HSE06 predicts that CsK2P (space group Fm-3m) has a theoretical smallest valence-to-conduction band separation at the same k-point of 2.10 eV. PBEsol with the coupling to phonons predicts that Zr3Nb4Zn (space group P4/mmm, no. 123) has a linear specific heat coefficient of 38.66 mJ/(mol K²). HSE06 predicts that tungsten dichloride dioxide (space group Pmc21, no. 26) has a theoretical band-gap energy of 3.3 eV. As measured, WO2Cl2 (Cc) has a band gap of 2.8 eV (UV-vis diffuse reflectance). r²SCAN gives InB5O8(OH)2 (space group C2, no. 5) an average volume per atom of 8 Å³ per atom. rev-vdW-DF2 gives Y2GeI2 (space group R-3m, no. 166) a magnetization M of 0.0 Bohr magnetons per atom. phonons alone in PBEsol, at 300 K, with spin-orbit coupling predicts that Ta2WOs (space group Fm-3m, no. 225) has an electron-phonon resistivity at 300 K (SOC included) of 11.27 micro-ohm cm and a conduction-electron mean free path at 300 K with spin-orbit effects included of 25.4 nm. r²SCAN predicts that SrYbNi2P2 (space group P63/mmc, no. 194) has a magnetization M of 0.0 Bohr magnetons per atom. HSE06 gives CdInGaTe4 (space group I-4, no. 82) a theoretical band-gap energy of 1.9 eV.